Simulation summary

Calculations on hexagonal ReO$_{3}$ (P6/mmm, No. 191) with PBEsol+SOC yield a mean atomic volume of 10 Å3/atom. Experiment gives ReO3 (Pm-3m) a volume of 13.02 Å³/atom (diffraction). Calculations on triclinic C$_{17}$H$_{15}$NS$_{4}$ (P1, No. 1) with rVV10 (remark: doubtful: the cell isn't fully relaxed) yield a computed E$_{g}$^dir of 0.882 eV. Calculations on ScBr2I (C2/m) with rev-vdW-DF2 yield an effective mass of electrons of 1.17 m_0. Calculations on rhombohedral Sc$_{3}$Ru$_{4}$Zn (R$\bar{3}$m, No. 166) with PET-OMat-S (machine-learned potential) yield an elastic stiffness c44 of 49.29 GPa, a polycrystalline Poisson's ratio ν (Hill average) of 0.337, a polycrystalline longitudinal sound velocity of 5.221 km s⁻¹, a transverse elastic wave velocity in the polycrystal of 2.589 km s⁻¹ and a θ$_{D}$^el of 344.7 K. With TPSS, we obtain for monoclinic HfZr$_{2}$Pd$_{4}$As$_{4}$ (Pm, No. 6) (remark: doubtful: it includes the strain energy of another functional's geometry) a formation enthalpy of -0.8 eV per atom. Calculations on orthorhombic Co$_{7}$Ag (Fmm2, No. 42) with r2SCAN-L yield a density of electronic states g(E) within roughly 0.2 eV on either side of the Fermi level of 0.864 states/eV per atom, a spin polarization around the Fermi energy of -67.59 % and a maximum spin magnetic moment on a single atom of 1.718 Bohr magnetons. With PBEsol, we obtain for trigonal La$_{6}$Co$_{2}$Pd (P$\bar{3}$1c, No. 163) a formation enthalpy of -0.2 eV per atom. Calculations on tetragonal BiSF (P4/nmm, No. 129) with HSE06 yield a crystallographic density D$_{x}$ of 8.081 g/cm³, an average nearest-neighbor distance ⟨d$_{NN}$⟩ of 2.642 Å, a unit-cell parameter a of 3.916 Å, a lattice parameter c of 6.969 Å and a mean Bi-site bond distance (CN = 4) of 2.570 Å. Calculations on cubic NbCo$_{2}$Ag (Pm$\bar{3}$m, No. 221) with PBEsol yield a density of electronic states g(E) within roughly 0.4 eV on either side of the Fermi level of 0.802 states/eV per atom, a polycrystalline shear modulus in the Voigt-Reuss-Hill approximation of 56.25 GPa, a Hill Young's modulus E$_{H}$ of 153.8 GPa, a relative energy vs. Fm$\bar{3}$m ordering of -4.116 meV per atom, a polycrystalline Poisson's ratio ν (Hill average) of 0.367 and a polycrystalline longitudinal sound velocity of 5.227 km s⁻¹. Calculations on monoclinic Hf$_{4}$N$_{3}$ (C2/m, No. 12) (-3% equibiaxial strain in (001)) with PBEsol yield a density of electronic states g(E) within roughly 0.2 eV on either side of the Fermi level of 0.313 states/eV per atom, an E$_{strained}$ − E$_{unstrained}$ of 33.41 meV per atom and an average in-plane stress (σ$_{xx}$ + σ$_{yy}$)/2 (tensile > 0) of -14.41 GPa. With HSE03, we obtain for UPb (Pm-3m) a mean atomic volume of 28 Å3/atom. As measured, UPb (I41/amd) has a volume of 27.57 Å³/atom (diffraction). Calculations on monoclinic La$_{2}$NiGaO$_{6}$ (C2/m, No. 12) (ferromagnetic) with PBEsol yield a formation enthalpy of -2.5 eV per atom. Calculations on triclinic C$_{2}$H$_{8}$ClNOPb (P$\bar{1}$, No. 2) with PBEsol+D3(BJ) (remark: doubtful) yield a hole eff. mass (directional harmonic avg.) of 5.824 m_0. Calculations on monoclinic CH$_{3}$F (P2$_{1}$/c, No. 14) (P = 4 GPa) with rVV10 yield an average nearest-neighbor distance ⟨d$_{NN}$⟩ of 1.158 Å, a minimum first-shell distance around F of 1.435 Å and a maximum distance from F to its first-shell neighbors of 1.435 Å. Calculations on cubic VMnFeMg (F$\bar{4}$3m, No. 216) with r2SCAN (remark: doubtful) yield a net magnetization of 1.0 μB per atom. With WC, we obtain for hexagonal CaAgAs (P$\bar{6}$m2, No. 187) a computed band gap E$_{g}$ of 0.0 eV. With PBEsol, we obtain for GdAg2In (Pm-3m) a crystallographic density D$_{x}$ of 9.507 g/cm³, an average nearest-neighbor distance ⟨d$_{NN}$⟩ of 2.947 Å and a unit-cell parameter a of 6.985 Å. With optB88-vdW, we obtain for AuAg2 (Immm) a formation enthalpy of -0.1 eV per atom. Calculations on B2 RuAl (Pm$\bar{3}$m, No. 221) (+1.6% biaxial (110) strain at constant perpendicular cell length) with PBEsol yield a density of electronic states g(E) within roughly 0.2 eV on either side of the Fermi level of 0.810 states/eV per atom, a mean Fermi speed of 5.473 10⁵ m/s, an E$_{strained}$ − E$_{unstrained}$ of 10.56 meV per atom and an average in-plane stress (σ$_{xx}$ + σ$_{yy}$)/2 (tensile > 0) of 7.677 GPa. Calculations on orthorhombic In$_{2}$Al$_{3}$As$_{4}$Sb (Imm2, No. 44) (fixed Ga$_{2}$Al$_{3}$As$_{4}$Sb cell) with PBEsol (remark: doubtful) yield a hole eff. mass (directional harmonic avg.) of 0.179 m_0. Calculations on tetragonal Zr$_{2}$VCu$_{3}$ (P4/mmm, No. 123) with PBEsol+DMFT yield a max. long-lived d moment (PM state) of 1.376 Bohr magnetons, a maximum short-time (τ = 0) d-shell moment of 2.376 Bohr magnetons and a QP mass enhancement of 1.536. Calculations on monoclinic NiPtAg$_{4}$Cu$_{10}$ (Pm, No. 6) (+3% [001] uniaxial strain, lateral dimensions fixed) with r2SCAN+SOC yield a density of electronic states g(E) within roughly 0.4 eV on either side of the Fermi level of 0.385 states/eV per atom. With HSE06, we obtain for Mn2Al (I4/mmm) (-1% biaxial strain in the (110) plane) a mean atomic volume of 11 Å3/atom. Calculations on Cu2In2Te3S (C2) with r2SCAN (remark: doubtful: it includes the strain energy of another functional's geometry) yield a formation enthalpy of -0.4 eV per atom.